Calculated properties

Compound & Space group & Case & Theory & Remark & Result & experiment \\
\hline
NaSr$_2$LaTi$_4$O$_{12}$ & No. 111 & (001) biaxial strain, ε = -0.8% & HSE03 & - & computed smallest direct gap 3.074 eV & - \\
HfSnS$_3$Se & - & ultrathin sheet & GGA-PBEsol & - & density of states within about 0.2 eV of the Fermi level 0.138 states/eV per atom & - \\
cubic CaTiO3 & Pm-3m & - & LDA & - & shear modulus (Hill average) 117.2 GPa; Young's modulus (Hill average) 295.2 GPa; elastic constant C11 401.4 GPa; elastic constant C12 106.8 GPa; elastic constant C44 100.5 GPa & CaTiO3 (perovskite, Pnma): shear modulus 104 GPa (isotropic aggregate) \\
SnPbGe$_2$ & No. 115 & uniaxial strain ∥ [100]: +1.5% & GGA-PBEsol & - & computed band gap 0.00 eV & - \\
ordered ZnS$_{0.5}$Se$_{0.5}$ & No. 156 & +2.25% biaxial (0001) strain at constant perpendicular cell length & GGA-PBEsol & - & electron effective mass 0.13 electron masses & - \\
ordered Ge$_{2.5}$Sn$_{0.5}$N$_4$ & No. 6 & - & GGA-PBE & - & volume 13.5 Å³ per atom & - \\
TaIrAl2 & I-4m2 & -1.2% uniaxial strain along [110] & GGA-PBEsol & - & density of states at the Fermi level 0.562 states/eV per atom; mean Fermi velocity 3.531 10⁵ m/s; energy relative to the unstrained cell 1.861 meV/atom; uniaxial stress, positive in tension -3.245 GPa & - \\
CuCrGeO$_4$ & No. 180 & - & PBE+U & - & lattice constant a 5.566 Å; lattice constant c 13.20 Å & - \\
beta-Mg3As2 & P-3m1 & -1% biaxial strain in the (10-10) plane & GGA-PBEsol & - & lowest optical phonon at the zone centre (negative if imaginary) 109.8 cm⁻¹ & - \\
LiAgF$_2$ & No. 166 & uniaxial strain ∥ [1-100]: -3% & GGA-PBE & - & lattice constant a 2.984 Å; lattice constant c 18.94 Å; density 5.106 g/cm³; mean distance to the nearest neighbour 2.029 Å; shortest distance from F to its first shell of neighbours 2.012 Å; longest distance from F to its first shell of neighbours 2.079 Å & - \\
ordered Ga$_{0.5}$Al$_{0.5}$As & No. 31 & - & r²SCAN & doubtful: the result may have an error that comes from the set-up or the analysis & electron effective mass 0.15 electron masses & - \\
Li$_3$V$_3$S$_5$Se & No. 8 & - & GGA-PBE & - & density of states within about 0.4 eV of the Fermi level 0.475 states/eV per atom & - \\
BaH2 & Pnma & +2.4% uniaxial strain along [100], other dimensions held & CHGNet 0.3.0+D3(BJ) (machine-learned potential) & - & energy relative to the unstrained cell 1.004 meV/atom; uniaxial stress, positive in tension 0.519 GPa & - \\
Al$_3$PSb$_2$ & No. 119 & - & GGA-PBE & - & formation energy -0.28 eV per atom & - \\
vanadium(III) metaphosphate & No. 9 & - & PBE+U & - & magnetic moment 0.15 μB per atom & - \\
O$_{6}$Pb$_{2}$SSe & No. 6 & - & GGA-PBEsol & - & computed smallest direct gap 2.894 eV & - \\
TaSSe & - & ultrathin sheet, +4% in-plane biaxial strain & GGA-PBE & - & mean distance to the nearest neighbour 2.560 Å; height between the outermost atoms 3.152 Å; shortest distance from Ta to its first shell of neighbours 2.513 Å; longest distance from Ta to its first shell of neighbours 2.655 Å & - \\
LiCaSb & No. 129 & - & WC & - & computed band gap 0.83 eV & - \\
TiIrPd$_2$Si$_4$ & No. 6 & (001) biaxial strain, ε = -1% & LDA & - & density of states within about 0.2 eV of the Fermi level 0.289 states/eV per atom & - \\
2H-tungsten diselenide & No. 194 & (0001) biaxial strain, ε = -1.5% & GFN1-xTB (tight binding) & - & volume 18.4 Å³ per atom & unstrained WSe2 (P63/mmc): volume 20.15 Å³/atom (diffraction) \\
hexagonal Mg$_2$Ni & - & uniaxial strain ∥ [0001]: -2% & PET-OMat-S (machine-learned potential) & - & energy relative to the unstrained cell 2.389 meV/atom; uniaxial stress, positive in tension -2.243 GPa & - \\
MgHgZn3Se5 & R3m & - & PBE+D3 & doubtful: the cell isn't fully relaxed & computed smallest direct gap 0.388 eV & - \\
MoCo9 & P-6m2 & on the lattice of MoRh9 & GGA-PBEsol & - & mean distance to the nearest neighbour 2.624 Å; mean distance from the Co site to its 12 nearest neighbours 2.677 Å & - \\
hexagonal GST & No. 164 & uniaxial strain ∥ [11-20]: +2% & GW (G0W0@PBE) & - & computed smallest direct gap 0.322 eV & unstrained Ge2Sb2Te5 (hexagonal, P-3m1): optical gap 0.5 eV \\
TaNbRu$_5$Ir & No. 25 & - & AM05 & - & density of states within about 0.2 eV of the Fermi level 1.024 states/eV per atom & - \\
ScGe$_2$SbS$_5$ & - & ultrathin sheet & GGA-PBE & - & lattice constant a 3.833 Å; mean distance to the nearest neighbour 2.646 Å; height between the outermost atoms 12.48 Å; shortest distance from Sc to its first shell of neighbours 2.495 Å; longest distance from Sc to its first shell of neighbours 2.788 Å & - \\
Co$_2$FeAl & No. 65 & Cmmm site ordering, fraction of unlike pairs = 67% & EAM (force field) & - & volume 12.1 Å³ per atom & - \\
Hf2S3Se & - & sheet & GGA-PBE & - & hole mass (harmonic mean over directions) 0.226 m_e & - \\
MoRu$_2$Al & No. 225 & - & BLYP & - & density of states within about 0.2 eV of the Fermi level 1.062 states/eV per atom; mean Fermi velocity 2.200 10⁵ m/s & - \\
fluorite-type cobalt disilicide & No. 225 & [001]–[110] shear strain: +1.5% & PET-MAD-S 1.6 (machine-learned potential) & - & energy relative to the unstrained cell 0.756 meV/atom; shear stress 1.275 GPa & - \\
La$_2$PbTiO$_6$ & No. 148 & - & SevenNet-0 (machine-learned potential) & - & lowest optical phonon at the zone centre (negative if imaginary) 69.02 cm⁻¹ & - \\
PdSi4 & Ccce & - & GGA-PBEsol & - & density of states within about 0.4 eV of the Fermi level 0.229 states/eV per atom; highest zone-centre vibration of the computed cell 387.5 cm⁻¹ & - \\